First-principles data

With DFT-r2SCAN, we obtain for Cd2ZnSe3 [Imm2] a modulus of elasticity in shear of 19 GPa and a Young's modulus of 51 GPa.
In the lab, Bi2Te3 (R-3m) shows a volume of 33.95 Å³/atom (diffraction). With r²SCAN+rVV10, we obtain for rhombohedral Bi2Te3 [R-3m] an average volume per atom of 35.1 Å^3/atom.
With r²SCANh, we obtain for AgSbTe [C2/m] an E_f of -0.07 eV per atom.
In the lab, Sc3InN (Pm-3m) shows a volume of 17.60 Å³/atom (diffraction). With DFT (LDA), we obtain for antiperovskite Sc3InN [Pm-3m] (compare: mixture) a volume in the local-density approximation of 16.67 Å^3/atom and a LDA-calculated formation enthalpy ΔH_f at 0 K of -1.355 eV per atom.
With a photovoltaic cell's simulation (drift-diffusion, with HSE06's gap and AMSET on r²SCAN's bands), we obtain for KSn3As3 (potassium tin arsenide) [Pnma] an optical-to-electrical conversion efficiency under 450 nm laser irradiation of 12.55 %, a FF (laser, λ = 450 nm) of 72 %, an I_sc per watt of incident laser power at 450 nm of 363 mA/W and a Voc (450 nm laser) of 0.48 V.
Calculations on CaC2 (calcium acetylide) [I4/mmm] with DFT-r2SCAN yield a theoretical band gap of 1.66 eV.
With DFT-HSE06, we obtain for AgSbS [Pnma] an E_f of -0.16 eV per atom.
With DFT-HSE06, we obtain for Rb2Sr3I8 [R-3m] a theoretical band gap of 4.99 eV.
With DFT-r2SCAN, we obtain for Ti6Ga2C (titanium gallium carbide) [P-3m1] (plane: (0 0 1), along: 1 0 0) a (001)[100] ideal shear strength of 4.24 GPa and a shear strain at peak stress of 10 %.
Calculations on ordered CdTe0.5Se0.25S0.25 [I-42m] with DFT-r2SCAN yield a bulk modulus B_0 of 47 GPa.
With HSEsol, we obtain for the Ca-Cu-Zn compound CaCu2Zn9 [I41/amd] an E_f of -0.20 eV per atom.
Calculations on Co(OH)2 (cobaltous hydroxide) [C2/m] with r²SCAN+U+rVV10 yield a largest atomic magnetic moment of 2.64 μB, a μ_0M of 0.00 T and an energy gain of the FM state over the most stable alternative spin configuration of -1 meV per magnetic atom.
With DFT-r2SCAN, we obtain for a (010)-oriented surface of CoAlSi (cobalt aluminum silicide) [P21/m] (spin polarisation off) a surface energy σ of 1.70 J/m^2.
With r²SCAN+rVV10, we obtain for MoTeSe [P-3m1] an average volume per atom of 23.1 Å^3/atom.
With r²SCAN+rVV10, we obtain for BaGe2O5 (barium digermanate) [Cmce] a ρ_calc of 6.22 g/cm^3, an energy above the lowest-energy combination of other phases of -2 meV per atom and an energy of cohesion of 5.39 eV per atom.
Calculations on In2AlAsS3 [Cm] with DFT-HSE06 yield a theoretical minimum direct energy gap of 1.57 eV and a bandgap calculated with spin–orbit coupling (SOC) of 1.37 eV.